Computed values

At the r²SCAN+rVV10 level, Sr2Sb2O2S3 (No. 12) shows a calculated smallest direct gap of 1.408 eV. In the lab, Sr2Sb2O2S3 (P21/c) shows a band gap of 2.44 eV (powder, diffuse reflectance).